DFT results

LaAlO3 (lanthanum aluminum oxide) (No. 148)
functional: r2SCAN meta-GGA
mean atomic volume: 12.5 Å^3/atom
measured: LaAlO3 (Pm-3m): volume = 11.08 Å³/atom (diffraction)

MgIn2GeN4 (No. 121), -1.5% biaxial strain in the (100) plane
functional: MS1
calculated electronic band gap: 1.02 eV

TeSeO6 (No. 148), +2.4% uniaxial strain along [0001]
functional: r2SCAN meta-GGA
remark: without LO-TO splitting
highest-frequency Γ mode without LO–TO splitting: 775 1/cm

In2GaAlSb4 (P-4m2)
functional: r2SCAN meta-GGA
polycrystalline shear wave velocity: 2.271 km/s
Debye temperature from elastic wave velocities: 236.7 K

Ba2SH2 (P-3m1)
functional: r2SCAN meta-GGA
E_form: -1.33 eV/atom

B3N2P (I-4m2), at 20 GPa
functional: r2SCAN meta-GGA
remark: without LO-TO splitting
highest-frequency Γ mode without LO–TO splitting: 1114 1/cm

Hf3AgCu2 (P4/mmm)
functional: r2SCAN+SOC
mean atomic volume: 17.6 Å^3/atom

CdLaCuGa2 (I-4m2)
functional: DFT (PBEsol)
resistivity–mean free path product in the basal plane: 15.91 10⁻¹⁶ Ω m²
ρλ figure of merit for c-axis transport: 11.09 10⁻¹⁶ Ω m²
Poisson's ratio (Hill): 0.277
vL (polycrystal): 4.331 km/s
polycrystalline shear wave velocity: 2.405 km/s
Debye temperature from elastic wave velocities: 294.7 K

NiAu2CuSn2 (No. 71), at 4 GPa
functional: r2SCAN meta-GGA
lowest optical-branch frequency at the BZ center (negative for an imaginary mode): 54.38 1/cm

TlAlF4 (thallium tetrafluoroaluminate) (No. 123)
functional: BEEF-vdW
lowest optical-branch frequency at the BZ center (negative for an imaginary mode): 21.94 1/cm

Tl2SiSe3 (No. 2), -2.4% biaxial strain in the (001) plane
functional: HSE06 hybrid DFT
remark: without LO-TO splitting
highest-frequency Γ mode without LO–TO splitting: 465 1/cm

CaZn3Ge (No. 99)
functional: r2SCAN meta-GGA
E_form: -0.33 eV/atom

half-Heusler TiPtGe (No. 216), +1.5% biaxial strain in the (110) plane
functional: SCAN+rVV10
mean atomic volume: 17.4 Å^3/atom

Mg2Zn2S3Te (No. 156)
functional: PET-OMAD-S (machine-learned potential)
bulk modulus K: 56 GPa

Th4SiGe3Se4 (C2/m)
functional: r2SCAN meta-GGA
mean atomic volume: 24.1 Å^3/atom

ZrAuIn (No. 186)
functional: HSE12s
lowest optical-branch frequency at the BZ center (negative for an imaginary mode): 67.70 1/cm

4H-stannic sulfide, +4.5% biaxial strain in the (0001) plane, other dimensions held
functional: HSE06+D3(BJ)
calculated direct band gap: 1.981 eV
measured: unstrained SnS2 (CdI2 type (C6), P-3m1): smallest direct gap = 2.88 eV (direct transition, optical absorption)

ZrTaB4 (No. 191), 1 + 1 superlattice
functional: GAM
ρλ figure of merit for c-axis transport: 9.220 10⁻¹⁶ Ω m²

orthorhombic ruthenium diboride, +1% biaxial strain in the (010) plane
functional: HSE12
calculated electronic band gap: 0.00 eV
measured: unstrained RuB2 (Pmmn): band gap = 0 eV (a metal, no gap)

ZnMoO4 (zinc molybdenum oxide) (No. 14), -1.5% biaxial strain in the (001) plane, other dimensions held
functional: DFT (PBEsol)
remark: without LO-TO splitting
highest-frequency Γ mode without LO–TO splitting: 999 1/cm
measured: unstrained ZnMoO4 (P2/c): highest zone-centre phonon = 878 cm⁻¹ (powder, FT-Raman)

Rb6Cl2IBr3 (C2)
functional: DFT (PBEsol)
reciprocal of the direction-averaged inverse hole effective mass: 1.891 mₑ
Hill shear modulus: 6.96 GPa
E_Hill: 17.89 GPa
frequency of the highest optical mode at Γ in the computed cell: 120.5 1/cm
enthalpy of mixing ΔH_mix from the Immm end members Rb3ClBr2 and Rb3ClI2: 3.287 meV/atom
Poisson's ratio (Hill): 0.284

Cd2Sn2S3Se (No. 8)
functional: r2SCAN meta-GGA
E_form: -0.57 eV/atom

BiSeBr (bismuth selenide bromide) (No. 11)
functional: rVV10
lowest optical-branch frequency at the BZ center (negative for an imaginary mode): 27.06 1/cm

rhombohedral potassium metaniobate
functional: HSE06 hybrid DFT
calculated electronic band gap: 3.69 eV